| crystal | space group | system | functional | remark | result | measured |
|---|---|---|---|---|---|---|
| CuIn4GaS8 | F-43m | -2% biaxial strain in the (111) plane | DFT (LDA) | - | density of states within about 0.4 eV of the Fermi level 0.061 states/eV per atom; energy relative to the unstrained cell 8.248 meV/atom; mean in-plane stress, positive in tension -3.313 GPa | - |
| ordered AlP0.75As0.25 | Pm, no. 6 | -1.5% (100) biaxial strain | GFN1-xTB (tight binding) | - | energy relative to the unstrained cell 4.034 meV/atom; mean in-plane stress, positive in tension -2.054 GPa | - |
| Ni4AgCuSn2 | R3m, no. 160 | - | DFT (r2SCAN) | - | density of states within about 0.2 eV of the Fermi level 0.513 states/eV per atom | - |
| W2V2SeTe7 | Pm, no. 6 | keeping the W2Mo2SeTe7 lattice | rev-vdW-DF2 | - | mean distance to the nearest neighbour 2.677 Å; mean distance from the V site to its 8 nearest neighbours 2.735 Å | - |
| Nb5C2N3 | Immm, no. 71 | +2.4% (001) biaxial strain | DFT-PBE | - | longest distance from N to its first shell of neighbours 2.285 Å; strain normal to the (001) plane -1.900 % | - |
| LaGe3 | Pm-3m, no. 221 | - | DFT (r2SCAN) | - | formation energy -0.4 eV/atom | - |
| NaAgCuF4 | Pc | +4.5% shear strain between [010] and [001] | PBEsol+U | - | net magnetic moment 0.1 μB/atom | - |
| BiSe | Fm-3m | - | GFN1-xTB (tight binding) | - | volume 26 Å³/atom | volume 26.87 Å³/atom (diffraction) |
| Rb2Cu2Cl3Br3 | Cm, no. 8 | - | DFT-PBEsol | - | volume 26 Å³/atom | - |
| La2Ni2In | P4/mbm, no. 127 | sheared by +1.5% between the [110] and [001] axes | DFT-PBEsol | - | density of states within about 0.2 eV of the Fermi level 0.661 states/eV per atom; energy relative to the unstrained cell 0.624 meV/atom; shear stress 0.618 GPa | - |
| Ga2Al2PAs3 | P-4m2 | +1% biaxial strain in the (001) plane | DFT-PBEsol | - | volume 22 Å³/atom | - |
| Sn2ZrTiO6 | Pmm2, no. 25 | - | hybrid DFT (HSE06) | - | calculated band gap 2.6 eV | - |
| tin dioxide | Imma, no. 74 | - | DFT-PBEsol | - | volume 22 Å³/atom | SnO2 (P42/mnm): volume 11.91 Å³/atom (diffraction) |
| GaBP2 | P3m1 | -1% uniaxial strain along [0001] | DFT-PBE | - | calculated band gap 0.4 eV | - |
| GaInO3 | C2/m, no. 12 | - | DFT (LDA) | - | formation energy -1.9 eV/atom | - |
| cubic thallium iodide | - | - | r2SCAN+rVV10 | - | calculated band gap 1.9 eV | TlI (Cmcm): band gap 2.8 eV |
| rubidium bromide | Pm-3m, no. 221 | - | GW (G₀W₀@PBE) | - | calculated band gap 6.9 eV | RbBr (Fm-3m): band gap 7.2 eV |
| ScAg2In | Fm-3m | - | DFT-PBE | - | volume 20 Å³/atom | volume 18.97 Å³/atom (diffraction) |
| MnPdF4 | Cmmm, no. 65 | moments aligned ferromagnetically | DFT-PBEsol | - | calculated band gap 0.0 eV | - |
| GeCdS2 | P4/mmm, no. 123 | - | rVV10 | - | volume 21 Å³/atom | - |
| TiIr3O8 | C2/m | at 2.5 GPa | DFT-PBEsol | - | lattice constant a 8.987 Å; lattice constant b 6.175 Å; lattice constant c 4.508 Å; density 9.989 g/cm³; mean distance to the nearest neighbour 1.948 Å; shortest distance from Ir to its first shell of neighbours 1.944 Å | - |
| Cr2HfZrN4 | P2/m, no. 10 | keeping the Cr2HfTiN4 lattice | DFT (r2SCAN) | - | net magnetic moment 0.5 μB/atom | - |
| gallium antimonide | F-43m, no. 216 | keeping the InSb lattice | optB88-vdW | doubtful | shear modulus (Hill average) 18.87 GPa; Young's modulus (Hill average) 41.37 GPa; elastic constant C11 38.32 GPa; elastic constant C12 6.43 GPa; elastic constant C44 21.13 GPa; Poisson's ratio (Hill average) 0.096 | unstrained GaSb (cubic, F-43m): Young's modulus 76 GPa (298 K); unstrained GaSb (phase not stated): shear modulus 34.2 GPa (isotropic average); unstrained GaSb (zincblende, F-43m): Poisson's ratio 0.31 |
| Hf3Zr | Pmm2 | at 2 GPa | PET-OMat-S (machine-learned potential) | - | volume 22 Å³/atom | - |